Calculated properties

PBEsol predicts that In<sub>2</sub>PSb (space group Cm, no. 8) (remark: without LO-TO splitting) has a top optical phonon of 308 cm-1. WC gives AuCu<sub>2</sub>PSe<sub>4</sub> (space group I-42m, no. 121) a volume of 21.4 Å³/atom. PET-OMAD-S (machine-learned potential) predicts that MnCo (space group P-6m2, no. 187) (remark: without LO-TO splitting) has a top optical phonon of 297 cm-1. MACE-MPA-0 (machine-learned potential) gives RbO<sub>2</sub>Cl (space group C2/c, no. 15) (remark: doubtful: it relaxed to a cell whose proportions differ from the given one's by over 8%) a volume of 26.5 Å³/atom. r²SCAN predicts that MoAl (space group Cmcm, no. 63) (remark: without LO-TO splitting) has a top optical phonon of 413 cm-1. TM gives Mg<sub>2</sub>PN<sub>3</sub> (space group Cmc2<sub>1</sub>, no. 36) (+2% biaxial strain in (100), no Poisson relaxation) an energy relative to the unstrained cell of 8.903 meV/atom and a mean in-plane stress, positive in tension of 6.721 GPa. r2SCAN+SOC gives KGdTe<sub>2</sub> (space group R-3m, no. 166) (+1.6% strain along [0001], no Poisson relaxation) a net moment of 1.74 μB/atom. PBEsol predicts that Ta<sub>5</sub>Pt (space group Cmmm, no. 65) has a density of states within about 0.2 eV of the Fermi level of 0.680 states/eV per atom, a shear modulus (Hill average) of 82.96 GPa, a Young's modulus (Hill average) of 222.2 GPa, a Poisson's ratio (Hill average) of 0.339, a longitudinal speed of sound in a polycrystal of 4.373 km/s and a transverse speed of sound in a polycrystal of 2.159 km/s. HSE12s predicts that CaAuHg<sub>3</sub> (space group I4mm, no. 107) has a calculated band gap of 0.00 eV. SCAN+rVV10 gives CrRh<sub>2</sub> (space group P6<sub>3</sub>/mmc, no. 194) (-1% (11-20) biaxial strain) a volume of 12.6 Å³/atom. LAK gives Rh<sub>3</sub>IrAl<sub>4</sub> (space group P4/mmm, no. 123) a volume of 13.6 Å³/atom. LAK gives LaAuPdIn (space group R3m, no. 160) a density of states within about 0.2 eV of the Fermi level of 0.605 states/eV per atom and a mean Fermi velocity of 5.343 10⁵ m/s. r²SCAN predicts that Al2CO (space group P-4m2) (-2% biaxial strain in the (001) plane) has a lowest optical phonon at the zone centre (negative if imaginary) of 302.4 cm⁻¹, a mean lattice thermal conductivity at 300 K of 59.07 W/(m K), a lattice thermal conductivity across the c axis at 300 K of 65.92 W/(m K), a lattice thermal conductivity along the c axis at 300 K of 45.38 W/(m K) and a mean lattice thermal conductivity at 300 K with a single isotope of each element of 59.22 W/(m K). HSE06+D3(BJ) predicts that orthorhombic black P (strained +3% in shear between [100] and [001]) has a lowest optical phonon at the zone centre (negative if imaginary) of 69.15 cm⁻¹. r²SCAN predicts that Cs<sub>2</sub>HgClBr<sub>3</sub> (space group Immm, no. 71) (+1% (100) biaxial strain) has a static permittivity of 10.4. PBEsol gives Cu<sub>2</sub>InGaSe<sub>2</sub>Te<sub>2</sub> (space group C2, no. 5) (-3% (001) biaxial strain) a volume of 24.5 Å³/atom. HSE06+BSE gives ScGa2N3 (space group Immm) a refractive index at 589 nm with excitons of 2.913. r2SCANh gives LiScAuAl (space group F-43m, no. 216) a calculated smallest direct gap of 1.657 eV. PBEsol predicts that LuScAs<sub>2</sub>O<sub>8</sub> (space group I-4m2, no. 119) has a bulk modulus of 149 GPa. PBE0 predicts that SrRuCdH6 (space group R3m) (remark: without LO-TO splitting) has a top optical phonon of 1883 cm-1. PBEsol predicts that HfNbIn (space group I4mm, no. 107) has an energy of formation of -0.05 eV/atom. PBEsol predicts that ZnCd<sub>3</sub>Te<sub>4</sub> (space group I-42m, no. 121) (remark: without LO-TO splitting) has a top optical phonon of 174 cm-1. r²SCAN predicts that GaAl<sub>3</sub>N<sub>2</sub>P<sub>2</sub> (space group P3m1, no. 156) (+4.5% biaxial strain in (0001), no Poisson relaxation) has an energy relative to the unstrained cell of 46.95 meV/atom and a mean in-plane stress, positive in tension of 9.899 GPa. As measured, unstrained Mg2GeO4 (Fd-3m) has a volume of 10.01 Å³/atom (diffraction). rigid-ion Morse (force field) gives Mg<sub>2</sub>GeO<sub>4</sub> (space group Fd-3m, no. 227) (-1% (001) biaxial strain) a volume of 10.3 Å³/atom. EAM (force field) gives Ti2CuAg3 (space group P-6m2) (-1.5% biaxial strain in the (11-20) plane) a volume of 16.7 Å³/atom. r²SCAN gives YIr<sub>2</sub>Al<sub>3</sub> (space group P6/mmm, no. 191) a calculated band gap of 0.00 eV. HSE06 gives TiW<sub>2</sub>MoSi<sub>8</sub> (space group Cmmm, no. 65) a calculated band gap of 0.00 eV. r²SCAN gives SnGe<sub>4</sub>C (space group I-4m2, no. 119) (at a pressure of 3 GPa) a lowest optical phonon at the zone centre (negative if imaginary) of 54.34 cm⁻¹. MACE-MPA-0 (machine-learned potential) gives AlB<sub>2</sub>P<sub>2</sub>As (space group Imm2, no. 44) (+1% biaxial strain in (100), no Poisson relaxation) an energy relative to the unstrained cell of 2.170 meV/atom and a mean in-plane stress, positive in tension of 2.291 GPa. HSEsol gives In4AlAsSb4 (space group R3m) a volume of 31.6 Å³/atom. HISS predicts that Ag2Cu2TiS4 (space group I-42m) has a mean electron mass of 0.95 m_e. HSEsol predicts that Ba<sub>2</sub>ScO<sub>3</sub>F (space group P4/nmm, no. 129) has a mean electron mass of 0.60 m_e.